Computed values

Sc3Ni3Zn (Cmcm) | r2SCAN | volume: 16 Å³ per atom
Hf2ZrIrN (Cmcm) | r2SCAN | volume: 17 Å³ per atom
InSe (indium monoselenide) (R3m) | HSE06+D3 | volume: 28 Å³ per atom
Sr4ZrN4 (P-1) | r2SCAN+rVV10 | volume: 20 Å³ per atom
Zn2AsI (I-42d) | HSE06 | volume: 28 Å³ per atom
Ho2O2(CN2) (P-3m1) | rev-vdW-DF2 | volume: 14 Å³ per atom
AgIn3Sb2Te2 (P-4m2) | r2SCAN+rVV10 | volume: 34 Å³ per atom
Bi2O2(SO3) (P1) | r2SCAN | volume: 15 Å³ per atom
BiPtSe (P213) | r2SCAN+rVV10 | volume: 23 Å³ per atom
LaVN3 (C2/m) | r2SCAN | volume: 13 Å³ per atom
ScTi2Ga4 (I4/mmm) | r2SCAN | volume: 17 Å³ per atom
BaMg2(PO4)2 (R-3) | r2SCAN | volume: 12 Å³ per atom
Zn2SiO4-III (Pnma) | r2SCAN | volume: 12 Å³ per atom; vs expt.: Zn2SiO4 (R-3): volume 12.42 Å³/atom (diffraction)
Ti2Rh3 (I4/mmm) | r2SCAN | volume: 15 Å³ per atom
Zr2SiN (P63/mmc) | r2SCAN | volume: 15 Å³ per atom
Sc5Zn2Sb (I4/mcm) | r2SCAN | volume: 21 Å³ per atom
AgHgSeF (Pmma) | r2SCAN | volume: 22 Å³ per atom
LuYO2(O2) (P3m1) | r2SCAN+rVV10 | volume: 13 Å³ per atom
Cu3TaTe2Se2 (Cmm2) | r2SCAN | volume: 25 Å³ per atom
Ba3OTe (Pm-3m) | r2SCAN+rVV10 | volume: 30 Å³ per atom
Ni4CoO8 (C2/m) | r2SCAN+U | volume: 10 Å³ per atom
CoNiSi4 (R-3m) | PBEsol | volume: 13 Å³ per atom
Cd3PI3 (Cmc21) | r2SCAN | volume: 37 Å³ per atom
CaCuGe (P-6m2) | r2SCAN | volume: 20 Å³ per atom; vs expt.: CaCuGe (Pna21): volume 19.46 Å³/atom (diffraction)